Simulation summary

Formula; Space group; Case; Functional; Remark; Result; experimental value
corundum-type In2O3; R-3c; -; DFT (PBEsol); doubtful: it includes the strain energy of another functional's geometry; energy of formation -1.62 eV per atom; formation enthalpy = -925.92 kJ/mol (α, 298 K)
PtSeTe(11-20) slab; P3m1, #156; 3.9 Å film; PET-MAD-S 1.6 (machine-learned potential); -; surface energy 0.57 J/m²; -
WMoSe4; P-6m2, #187; substitutional vanadium impurity at the Mo site, under -1.2% of biaxial strain in the (0001) plane, 1 in 4; DFT-LDA; doubtful: it includes the strain energy of another functional's geometry; substitution energy 0.13 eV; -
BiSb3SeSTe4; -; sheet; DFT-LDA; -; ionization potential 5.23 eV; -
WS2 (tungsten disulfide); -; neutral S monovacancy in a sheet, 36-atom cell; DFT (PBE); -; "height between the outermost atoms 3.263 Å; mean outward shift of the defect site's first shell of neighbours -0.021 Å; largest shift of a host atom 0.095 Å"; -
HfGe2SiO8; Cmmm, #65; substitutional N impurity at the O site (next to 2 Ge and 1 Hf), 12.5% N; DFT (PBEsol); -; net spin moment of the cell 1 μB; -
Mn2Co; Fmmm, #69; -; MACE-MPA-0 (machine-learned potential); -; volume 10.8 Å³ per atom; -
TiSi (titanium monosilicide); Cmmm, #65; -; DFT (PBE); -; volume 14.6 Å³ per atom; -
Ba2ZrTiO6; P4/mmm; -; HSE06 hybrid DFT; -; computed band gap 3.76 eV; Ba2ZrTiO6 (alloy, Pm-3m): band gap = 3.3 eV (diffuse reflectance)
Sc4In2YGaN8; Immm, #71; -; DFT-LDA; doubtful: it includes the strain energy of another functional's geometry; energy of formation -1.59 eV per atom; -
rock-salt niobium carbide(001) slab; Fm-3m, #225; 6.7 Å film; DFT (PBE); -; density of states within about 0.2 eV of the Fermi level 0.401 states/eV per atom; -
MoSiC2(11-20) slab; R3m, #160; 9.3 Å film; DFT (PBEsol); -; density of states within about 0.2 eV of the Fermi level 0.458 states/eV per atom; -
rock-salt SrS; Fm-3m; (001) surface, 12.1 Å film; HSE06 hybrid DFT; -; ionization potential 5.17 eV; -
BiF5 (bismuth pentafluoride); I4/m, #87; -; PBE+D3(BJ); -; "lattice constant a 6.643 Å; lattice constant c 4.336 Å"; a = 6.565, c = 4.23 Å (tetragonal)
rock-salt MgSe; Fm-3m; (110) surface, 7.8 Å film; PET-MAD-S 1.6 (machine-learned potential); -; surface energy 0.79 J/m²; -
In10Al2AsPSb10; P1, #1; -; DFT-LDA; -; "density 5.544 g/cm³; mean distance to the nearest neighbour 2.676 Å; lattice constant a 8.931 Å; lattice constant b 9.988 Å; lattice constant c 9.989 Å; mean distance from P to its 4 nearest neighbours 2.585 Å"; -
MgZn2O3; P3m1, #156; -; optB86b-vdW; -; "computed widest gap near the Fermi level 1.265 eV; computed gap between filled and empty levels 1.265 eV"; MgZn2O3 (alloy, P63mc): band gap = 3.99 eV (film, optical transmission)
zinc-blende indium nitride; -; -; r2SCAN meta-GGA; -; lattice constant a 5.004 Å; a = 4.98 Å (3C, 298 K)
LaScNb2O8; I-4, #82; -; DFT (PBE); doubtful; hole mass (harmonic mean over directions) 1.786 m_e; -
ZnSiN2; P3m1; neutral N vacancy (next to 1 Si), 36-atom cell; DFT-LDA; doubtful; "net spin moment of the cell 0.262 μB; largest spin moment on one atom 0.064 μB"; -
SiGeC2O8; P1, #1; -; DFT (PBE); doubtful: it includes the strain energy of another functional's geometry; energy of mixing from SiCO4 and GeCO4 in the P1 structure 10.41 meV/atom; -
C (carbon); R-3, #148; -; r2SCAN meta-GGA; -; "lattice constant a 6.353 Å; lattice constant c 3.871 Å; density 3.538 g/cm³; mean distance to the nearest neighbour 1.490 Å; shortest distance between two atoms other than H 1.475 Å"; C (phase not stated): density = 2.25 g/cm³
LaNiGa2(100) slab; Cmmm, #65; 6.4 Å film; r2SCAN meta-GGA; doubtful: it includes the strain energy of another functional's geometry; surface energy 1.28 J/m²; -
BeGeAs2(11-20) slab; R3m, #160; 5.7 Å film; revPBE; -; work function 5.08 eV; -
Hf4AlN3; P6_3/mmc, #194; substitutional C impurity at the N site (site 1 of 2), 16.7% C; DFT (PBEsol); -; density of states within about 0.4 eV of the Fermi level 0.245 states/eV per atom; -
zinc-blende gallium phosphide; -; neutral Ga self-interstitial, 32-atom cell, P-rich; PBE+D3(BJ); doubtful: it includes the strain energy of another functional's geometry; defect formation energy 4.31 eV; -
Hf3GeO8; C2/m, #12; -; DFT-LDA; -; volume 11.4 Å³ per atom; -
SnGeSi4N8; Pm, #6; neutral antisite Sn on the Si sublattice (site 3 of 4), 28-atom cell, from the pure elements; MACE-MPA-0 (machine-learned potential); -; defect formation energy 3.95 eV; -
monoclinic gallium oxide(100) slab; -; 18.2 Å film; r2SCAN meta-GGA; doubtful: it includes the strain energy of another functional's geometry; surface energy 0.77 J/m²; -
FeCoNi(001) slab; P2/m, #10; 18.4 Å film; DFT (PBE); -; surface energy 2.04 J/m²; -
LaYSc2O6(010) slab; Cm, #8; 5.1 Å film; DFT (PBEsol); doubtful: it includes the strain energy of another functional's geometry; surface energy 1.43 J/m²; -
LiCoAs(100) slab; P4/nmm, #129; 3.8 Å film; DFT (PBE); -; "mean distance to the nearest neighbour 2.364 Å; distance between the film's outermost nuclei 2.170 Å; shortest distance between two atoms 2.278 Å"; -